When BrCs2I [P4/mmm, #123] is calculated with PET-OMAD-S (machine-learned potential), the volume per atom is 51.4 Å3/atom.

When GeO8Si2Sn [C2, #5] is calculated with MS2 (remark: doubtful: it includes the strain energy of another functional's geometry), the enthalpy of formation is -2.07 eV per atom.

When LiCaBr3 [Pm-3m] is calculated with HSE06@PBE, the calculated minimum direct band gap is 4.354 eV.

When HPd [Fm-3m, #225] (+1.6% (001) biaxial strain) is calculated with DFT (PBEsol), the volume per atom is 8.5 Å3/atom. As measured, unstrained HPd (Fm-3m) has a volume of 8.52 Å³/atom (diffraction).

We ran DFT (r2SCAN) on HfO7Sr3Ti [I4mm, #107] (-2.4% (001) biaxial strain) and found that its volume per atom is 13.4 Å3/atom.

When RbLiCrO3 [Cmcm] is calculated with DFT (r2SCAN), the maximum atom-resolved spin moment is 2.030 μ_B.

When AlCuMn4Se8 [F-43m, #216] is calculated with DFT (PBE), the volume per atom is 21.4 Å3/atom.

When O4SiSn [F-43m, #216] is calculated with DFT (PBEsol), the VRH shear modulus G is 22.19 GPa, the E_Hill is 62.35 GPa, the single-crystal elastic constant C11 is 124.3 GPa, the single-crystal elastic constant C12 is 101.9 GPa and the single-crystal elastic constant C44 is 34.97 GPa.

When B2 AlCo is calculated with DFT (PBEsol), the DOS within ~0.2 eV of E_F is 0.500 states/eV per atom, the mean Fermi speed is 3.015 10⁵ m/s, the VRH shear modulus G is 117.5 GPa, the E_Hill is 293.7 GPa, the single-crystal elastic constant C11 is 300.9 GPa and the single-crystal elastic constant C12 is 142.2 GPa. In experiments on it, the Young's modulus is 294 GPa (B2).

When AsBaNi2P [P4mm, #99] (ferromagnetic (110) planes stacked antiferromagnetically) is calculated with DFT (PBE), the maximum atom-resolved spin moment is 0.005 μ_B and the energy with respect to the ferromagnetically initialized state is 9.44 meV per Ni atom.

We ran DFT (r2SCAN) on MgO6Sr2W [I4/m, #87] (-1% (001) biaxial strain) and found that its E_strain is 1.976 meV/atom and its direction-averaged in-plane stress σ_ip (positive for tension) is -2.598 GPa.

When Al3NiPtRu [P4mm, #99] is calculated with DFT (PBEsol) (remark: doubtful: it includes the strain energy of another functional's geometry), the enthalpy of formation is -0.78 eV per atom.

We ran SevenNet-l3i5 (machine-learned potential) on skutterudite-type NiSb3 and found that its volume per atom is 24.6 Å3/atom.

When cubic double perovskite CoO6Pb2Te is calculated with DFT (PBE) (remark: not the ground state), the volume per atom is 13.3 Å3/atom. When it is measured, the volume is 12.82 Å³/atom (diffraction).

When InSn [R-3m, #166] is calculated with MACE-MPA-0 (machine-learned potential), the volume per atom is 27.4 Å3/atom.

When AsB3Sb2 [I-4m2, #119] is calculated with DFT (PBEsol), the enthalpy of formation is 0.29 eV per atom.

When CaIrSi3 [I4mm, #107] is calculated with DFT (PBE), the DOS within ~0.2 eV of E_F is 0.384 states/eV per atom.

We ran DFT (PBEsol) on hR3-CaSi2 and found that its volume per atom is 21.9 Å3/atom. In experiments on CaSi2 (P-3m1), the volume is 22.25 Å³/atom (diffraction).

When EuPbTe2 [R-3m] is calculated with PET-OMat-S (machine-learned potential), the VRH shear modulus G is 19.32 GPa, the E_Hill is 49.27 GPa, the single-crystal elastic constant C11 is 60.08 GPa, the single-crystal elastic constant C12 is 19.79 GPa, the single-crystal elastic constant C13 is 28.98 GPa and the single-crystal elastic constant C33 is 52.82 GPa.

When AlCu [P4/mmm, #123] (+2% biaxial strain parallel to (110), zero out-of-plane strain) is calculated with DFT (PBE), the lowest optical phonon frequency at Γ (imaginary shown as negative) is 192.6 1/cm.

We ran PBE+D3(BJ) on In3P2As [P3m1] (remark: doubtful: it includes the strain energy of another functional's geometry) and found that its enthalpy of formation is -0.18 eV per atom.

We ran DFT (r2SCAN) on GePd2Pt2Si3 [Pm, #6] (under uniaxial strain of +1.5% in the [001] direction) and found that its a is 5.631 Å, its b lattice parameter is 3.537 Å, its length of lattice vector c is 12.34 Å, its density is 10.27 g/cm3, its average distance from each atom to its closest neighbor is 2.445 Å and its minimum distance from Pt to its nearest neighbors is 2.414 Å.

When a sheet of Ba3SnO4 (+2% uniaxial strain along a shortest lattice vector) is calculated with HSE06@PBE, the calculated minimum direct band gap is 1.653 eV.

When a freestanding sheet of Sc2SeTe2 (uniaxial strain of +2.4% in the sheet plane, transverse to the shortest primitive vector, no Poisson relaxation) is calculated with GLLB-SC, the calculated energy band gap is 1.44 eV.

We ran RPBE on a freestanding sheet of GaS and found that its calculated minimum direct band gap is 2.429 eV.

When CoNi3GeSi3 [Pm] (+2% biaxial strain in the (010) plane) is calculated with MACE-MPA-0 (machine-learned potential), the E_strain is 3.523 meV/atom and the direction-averaged in-plane stress σ_ip (positive for tension) is 2.298 GPa.

When Ag2F7TlV [Imma, #74] is calculated with PBE+U, the volume per atom is 17.1 Å3/atom.

When Bi2ClLuO4 [P4/mmm, #123] (-0.5% (001) biaxial strain) is calculated with DFT (PBE), the E_strain is 0.774 meV/atom and the direction-averaged in-plane stress σ_ip (positive for tension) is -1.235 GPa.

When Al2GaInP4 [P3m1, #156] is calculated with DFT-LDA, the volume per atom is 21.3 Å3/atom.

We ran PBE+D4 on Al3AsIn3P3Sb2 [Pmm2, #25] and found that its DOS within ~0.4 eV of E_F is 0.037 states/eV per atom.

When NaLaSn2O6 [Imm2] is calculated with SevenNet-0 (machine-learned potential) (remark: without LO-TO splitting), the highest Γ-point phonon frequency is 699 1/cm.

When AlGa3O6 [R32, #155] (R32 chemical order, 50% hetero-pairs) is calculated with MACE-MPA-0 (machine-learned potential), the volume per atom is 9.6 Å3/atom.